compound & space group & case & measured & functional & result \\
\hline
2H-SiC & P6$_3$mc, hexagonal & under biaxial strain of +2.4% in the (10-10) plane & - & AM05 & lowest ω$_{opt}$(Γ) (< 0 if imaginary) 251.8 cm^-1 \\
vacancy-ordered double perovskite Cs2PtCl6 & Fm-3m & +0.5% uniaxial strain along [111] & Cs2PtCl6 (Fm-3m): refractive index = 1.757 (on a powder) & DFT-PBEsol & lowest ω$_{opt}$(Γ) (< 0 if imaginary) 48.49 cm^-1; average high-frequency dielectric constant 3.235; static refractive index n(0) averaged over directions 1.799 \\
GaAlAsSb & R3m, rhombohedral & under biaxial strain of +0.8% in the (0001) plane & - & PET-OMAD-S (machine-learned potential) & lowest ω$_{opt}$(Γ) (< 0 if imaginary) 53.62 cm^-1 \\
Se & P3$_1$21, trigonal & +1.5% (0001) biaxial strain, out-of-plane dimension fixed & - & PBE+D3(BJ) & lowest ω$_{opt}$(Γ) (< 0 if imaginary) 121.2 cm^-1 \\
MnPdNi$_2$ & I4/mmm, tetragonal & - & - & SevenNet-0 (machine-learned potential) & lowest ω$_{opt}$(Γ) (< 0 if imaginary) 109.1 cm^-1 \\
Ge$_2$Si & Imm2, orthorhombic & - & - & GFN1-xTB (tight binding) & lowest ω$_{opt}$(Γ) (< 0 if imaginary) 71.25 cm^-1 \\
Mg$_4$GeSiO$_8$ & P3m1, trigonal & - & - & rigid-ion Morse (force field) & lowest ω$_{opt}$(Γ) (< 0 if imaginary) 86.59 cm^-1 \\
HfN & P6$_3$/mmc, hexagonal & under 5 GPa pressure & - & DFT-PBE & lowest ω$_{opt}$(Γ) (< 0 if imaginary) 128.4 cm^-1 \\